Simulation summary

MACE-MPA-0+D3(BJ) (machine-learned potential) gives a 2D sheet of 3R-WS2 (1 layer) a cleavage energy of 0.5 J/m^2.
HSE gives the (11-20) facet of rhombohedral AlBAsSb (space group #160) (7.8 Å film) a computed E_g^dir of 1.536 eV.
PET-OMAD-S+D3(BJ) (machine-learned potential) predicts that a sheet of HfSSe (space group P3m1) (1 layer) has a cleavage energy of 0.7 J/m^2.
Experiment gives Re (P63/mmc) a band gap of 0 eV (a metal, no gap). r²SCAN+SOC predicts that hexagonal close-packed Re has a computed electronic band gap of 0.0 eV.
GGA-PBE gives the (010) facet of orthorhombic Ta3CN2 (space group #38) (13.8 Å film) a work function φ of 4.4 eV.
DFT-LDA predicts that the (001) facet of monoclinic Co5Ni (space group #10) (18.0 Å film) has a work function φ of 5.2 eV.
GGA-PBEsol gives a Ge dopant on a Sb site (Ge(Sb)) in tetragonal InAlSb2 (space group #115) (1 in 16) a substitution energy E_sub of 0.6 eV.
GGA-PBE gives neutral antisite Sb on the As sublattice (Sb(As)) in monoclinic Ga3As2Sb (space group #8) (30-atom cell) a mean radial shift ⟨Δr⟩ of the defect's first neighbours (negative if inward) of 0.134 Å and a maximum displacement of a host atom from its unrelaxed position of 0.141 Å.